Simulation summary

formula & space group & case & observed & theory & remark & result \\
\hline
cristobalite-type BPO$_4$ & - & - & - & PBE+D3 & - & theoretical widest band gap in the vicinity of the Fermi level 7.717 eV; theoretical E$_{LUMO}$ − E$_{HOMO}$ 7.717 eV \\
Li$_2$Fe$_2$PAs & P4mm, no. 99 & - & - & PBEsol & - & cell volume per atom 14 Å³ per atom \\
cubic Rb$_3$Bi & - & - & - & r2SCAN+D3(BJ) & doubtful: it includes the strain energy of another functional's geometry & formation energy per atom -0.5 eV/atom \\
ordered In$_{0.5}$Ga$_{0.5}$Se & R3m, no. 160 & - & - & PBE0@PBE & - & theoretical E$_g$ 1.6 eV \\
MnSiSb2 & P3m1 & - & - & PBEsol & - & electronic density of states near the Fermi level (within about 0.2 eV) 0.500 states/eV per atom; mean Fermi velocity ⟨v$_F$⟩ 4.036 10⁵ m/s; near-E$_F$ spin polarization -36.86 %; largest local spin magnetic moment μ$_{spin}$ 3.489 μB \\
GeBi$_3$SbSe$_7$ & P3m1, no. 156 & neutral $\mathrm{Sb_{Se}}$ center (site 5 of 7), 36-atom cell & - & r2SCAN+rVV10 & - & mean outward displacement of first-shell atoms from the defect site 0.017 Å; displacement d$_{max}$ of the most displaced host atom 0.083 Å \\
In$_2$GaAl$_3$N$_6$ & P31m, no. 157 & - & - & r2SCAN & - & formation energy per atom -0.9 eV/atom \\
ordered Sn$_{0.25}$Ge$_{0.625}$Si$_{0.125}$ & P3m1, no. 156 & $\mathrm{Sb_{Sn}}$ center (next to 1 Ge and 3 Si), 1 in 8 & - & r2SCAN & doubtful: it includes the strain energy of another functional's geometry & substitution energy 0.4 eV \\
collapsed tetragonal CaFe2As2 & I4/mmm & - & a = 3.887, c = 11.758 Å (tetragonal ThCr2Si2-type, 300 K, diffraction) & PBEsol & - & cell parameter a 3.948 Å; lattice parameter c 10.21 Å; mass density 6.297 g/cm3; average nearest-neighbor distance 2.456 Å; minimum distance between any two atoms 2.291 Å \\
CaSb2 & P21/m & Pb substituting for Sb (6-fold site), 1 in 16 & - & r2SCAN & - & electronic density of states near the Fermi level (within about 0.4 eV) 0.214 states/eV per atom \\
CdV$_2$O$_6$ & C2/m, no. 12 & (010) face, 3.6 Å film & - & HSE06 & - & ionization potential 8.4 eV \\
spinel Zn$_2$SnO$_4$ & - & - & - & HSE03 & - & theoretical widest band gap in the vicinity of the Fermi level 2.085 eV; theoretical E$_{LUMO}$ − E$_{HOMO}$ 2.085 eV \\
Bi$_2$TaNbSe$_8$ & - & isolated sheet & - & SCAN & - & electron work function 5.6 eV \\
PtNiCuZn & Pmm2 & - & - & PET-OMat-S (machine-learned potential) & - & lowest zone-center optical phonon frequency (negative if imaginary) 95.25 cm-1 \\
K$_2$Ga$_3$ & I4/mmm, no. 139 & neutral $\mathrm{V_{Ga}}$ center (5-fold site), 30-atom cell, K-rich & - & PET-OMAD-S (machine-learned potential) & - & E$_{form}$ 0.7 eV \\
TiGeO$_4$ & Cmmm, no. 65 & (010) face, 16.3 Å film & - & PBE & - & specific surface energy 0.8 J/m² \\
Sr$_{16}$GaHg$_{15}$ & Fm-3m, no. 225 & - & - & r2SCAN & - & cell parameter a 15.85 Å \\
GeSi4C & P3m1 & - & - & r2SCAN & - & cell parameter a 3.656 Å; lattice parameter c 9.016 Å \\
Ni$_6$In$_2$BiSb & Pmm2, no. 25 & $\mathrm{Mn_{Ni}}$ center (next to 1 Bi, 2 In, 6 Ni and 2 Sb), 16.7% Mn & - & PBEsol & - & cell parameter a 4.192 Å; unit-cell edge length b 5.141 Å; lattice parameter c 7.415 Å; avg. dopant–NN distance (11 neighbors) 2.621 Å; lattice volume change on a per-atom basis 2.586 % \\
t-Te & - & $\mathrm{As_{Te}}$ center, 1 in 27 & - & PBE+D3(BJ) & - & cell parameter a 4.390 Å; lattice parameter c 5.731 Å; avg. dopant–NN distance (2 neighbors) 2.710 Å; lattice volume change on a per-atom basis -2.103 % \\
W$_2$Ni$_3$Si & P6$_3$/mmc, no. 194 & (10-10) face, 12.3 Å film & - & PBEsol & - & electron work function 4.4 eV \\
ordered PdSe$_{0.25}$S$_{1.75}$ & R3, no. 146 & - & - & PET-OMAD-S (machine-learned potential) & - & cell volume per atom 17 Å³ per atom \\
YScFe$_4$ & F-43m, no. 216 & neutral $\mathrm{V_{Sc}}$ center, 24-atom cell & - & PBEsol & - & electronic density of states near the Fermi level (within about 0.4 eV) 1.024 states/eV per atom; near-E$_F$ spin polarization -20.52 %; net spin magnetic moment per cell 24.1 μB; largest local spin magnetic moment μ$_{spin}$ 1.711 μB \\
Ge$_3$Si$_4$ & Cm, no. 8 & - & - & LDA & - & cell parameter a 6.721 Å; unit-cell edge length b 3.880 Å; lattice parameter c 22.26 Å \\